Tl2H2I3Br (Fmm2) (-1% biaxial strain in the (001) plane) was studied in SCAN+rVV10, where its strain-induced change in total energy equals 0.814 meV/atom and its average in-plane stress (tensile positive) equals -0.353 GPa.
Within WC+SOC, rock-salt ScSe (+0.75% biaxial strain in the (110) plane) is found to have a mean density of states in a window of roughly ±0.2 eV centred on E$_{F}$ of 0.641 states/eV per atom and a Fermi velocity averaged over the Fermi surface of 6.276 10⁵ m/s.
Pd$_{4}$BaO$_{8}$ (R$\bar{3}$m) was studied in PET-OMat-S (machine-learned potential) (remark: without LO-TO splitting), where its highest-frequency Γ mode without LO–TO splitting equals 510 cm⁻¹.
Within DFT (PBEsol), Co$_{3}$Ni$_{2}$Cu (P4/mmm) is found to have a bulk modulus B of 222 GPa.
Within optB88-vdW, Cu$_{4}$Ru (I4/mmm) is found to have a mean density of states in a window of roughly ±0.2 eV centred on E$_{F}$ of 0.679 states/eV per atom.
CuTi$_{2}$B$_{2}$ (Cmmm) was studied in HSE06 hybrid DFT, where its computed band gap equals 0.00 eV.
high-temperature hexagonal Al$_{2}$BaO$_{4}$ was studied in B3LYP+SOC, where its cell volume per atom equals 15.3 Å³ per atom. In experiments on it, the volume is 14.82 Å³/atom (diffraction).
Within HSE06 hybrid DFT, BaLaIn4 (P6/mmm) (remark: doubtful: it relaxed to a cell whose proportions differ from the given one's by over 8%) is found to have a computed band gap of 0.00 eV.